Simulation summary

Task: estimate the HSE06+D3(BJ) result for TeSeO$_{4}$ (space group C2).
Answer: calculated band gap 3.13 eV

When unstrained ZnS (sphalerite, F-43m) is measured, the band gap is 3.67 eV.
Task: estimate the GGA-PBEsol result for 10H-zinc sulfide (space group P6$_{3}$mc) (+2.25% shear deformation between [11-20] and [1-100]).
Answer: calculated band gap 2.04 eV

Task: estimate the HSEsol result for intermetallic Ba$_{5}$Sn (space group P4/mmm) (constrained to the Ba$_{5}$Ga lattice).
Answer: calculated band gap 0.00 eV

Q: What does r2SCAN+D3(BJ)-ATM give for C$_{28}$H$_{12}$F$_{4}$N$_{4}$O$_{2}$S$_{2}$ (space group P-1) (under 4 GPa)?
A: The calculated band gap is 0.38 eV.

Task: estimate the mBEEF result for intermetallic Ru$_{3}$Co$_{5}$ (space group Cmmm).
Answer: calculated band gap 0.00 eV

Q: What does LDA give for CdAlBSnO6 (space group R3)?
A: The calculated band gap is 1.99 eV.

Q: What does GGA-PBEsol give for Ba$_{6}$MoWO$_{12}$ (barium molybdenum tungsten oxide) (space group R-3) ((10-10) in-plane biaxial strain of -1%)?
A: The calculated band gap is 2.61 eV.

In experiments on unstrained Bi2Te3 (R-3m), the band gap is 0.13 eV (298 K).
Task: estimate the GLLB-SC result for Bi2Te3 (space group P-3m1) (+2% biaxial strain in the (0001) plane).
Answer: calculated band gap 1.09 eV

Task: estimate the rSCAN result for RbLaV$_{2}$O$_{6}$ (rubidium lanthanum vanadium oxide) (space group Fm-3m).
Answer: calculated band gap 0.00 eV

Q: What does HSE give for intermetallic Lu$_{3}$Rh$_{2}$Pt (space group P4/mmm)?
A: The calculated band gap is 0.00 eV.

Experiment gives Sr3SiO (Pnma) an optical gap of 0.84 eV (from a Tauc plot for a direct gap, at room temperature, by diffuse reflectance, on a pressed powder).
Q: What does HSEsol give for cubic antiperovskite Sr$_{3}$SiO (space group Pm-3m)?
A: The calculated band gap is 0.21 eV.

Q: What does DD-RSH-CAM give for Al$_{4}$GaPAs$_{4}$ (space group R3m)?
A: The calculated band gap is 2.11 eV.

Q: What does GGA-PBEsol give for intermetallic V$_{5}$Cu (space group P4/mmm)?
A: The calculated band gap is 0.00 eV.

Task: estimate the GGA-PBEsol result for Nb5Ta (space group P-62m) (on the lattice of Hf5Ta).
Answer: calculated band gap 0.00 eV

Q: What does HSE give for Ti6AlGa2N3 (space group C2/m) (C2/m order with 33% unlike pairs)?
A: The calculated band gap is 0.00 eV.

Task: estimate the GGA-PBEsol result for VSr$_{2}$GeO$_{6}$ (space group Fm-3m) (+1.5% shear deformation between [001] and [110]) (remark: doubtful: the cells may differ in a second way, such as a distortion that only some of them made, so their differences needn't come from the stated change).
Answer: calculated band gap 0.00 eV

Task: estimate the HSE06+D3(BJ) result for LuInS3 (space group Cmc21) (on the lattice of ScInS3).
Answer: calculated band gap 2.93 eV

Q: What does HSEsol give for AlRbSbH (space group P6$_{3}$mc)?
A: The calculated band gap is 2.26 eV.

Q: What does LDA give for ScTi$_{3}$P$_{2}$ (scandium titanium phosphide) (space group I4mm)?
A: The calculated band gap is 0.00 eV.

Measurements on unstrained GeSe2 (amorphous) find an optical gap of 2.2 eV (optical absorption).
Task: estimate the evGW@r2SCAN result for germanium diselenide (GeSe$_{2}$) (space group I-42d) ((001) in-plane biaxial strain of +2.4%).
Answer: calculated band gap 3.45 eV

Q: What does HSE03 give for intermetallic Co$_{3}$Ru$_{2}$Cu$_{2}$ (space group C2/m)?
A: The calculated band gap is 0.00 eV.

Q: What does HSE give for Hg2Zn3Se4Te (space group Imm2)?
A: The calculated band gap is 0.66 eV.

Q: What does WC give for intermetallic Co$_{2}$AuCu$_{2}$In (space group P3m1) (under 16 GPa)?
A: The calculated band gap is 0.00 eV.

Task: estimate the HSE result for Sb$_{4}$SiSe$_{8}$ (space group F-43m).
Answer: calculated band gap 1.06 eV

Q: What does OFR2 give for intermetallic YZr$_{2}$Au$_{3}$ (space group P4/mmm)?
A: The calculated band gap is 0.00 eV.

Task: estimate the GGA-PBEsol result for NaBiPb$_{2}$O$_{6}$ (sodium bismuth lead oxide) (space group C2/m).
Answer: calculated band gap 0.39 eV

Task: estimate the HSE result for intermetallic Ir$_{2}$CoPt (space group P4mm) (two-up, two-down spin sequence).
Answer: calculated band gap 0.00 eV

Task: estimate the HISS result for Lu2NBi (space group P4/nmm) (at 4 GPa) (remark: doubtful: the k-points may have missed a band edge, or a crossing of bands).
Answer: calculated band gap 0.24 eV

When AgGaS2 (I-42d) is measured, the band gap is 2.73 eV.
Q: What does LDA give for chalcopyrite silver gallium sulfide (space group I-42d)?
A: The calculated band gap is 0.87 eV.

Q: What does HSE06+D3(BJ) give for Ga$_{5}$In$_{3}$Se$_{5}$S$_{3}$ (space group P3m1) ((0001) in-plane biaxial strain of +0.75%)?
A: The calculated band gap is 1.50 eV.

Task: estimate the rev-vdW-DF2 result for SnClI (space group Pnma) (-1% uniaxial strain along [010]).
Answer: calculated band gap 2.36 eV

Q: What does HSE give for Lu$_{4}$SiSe$_{3}$ (space group I4/mmm)?
A: The calculated band gap is 0.00 eV.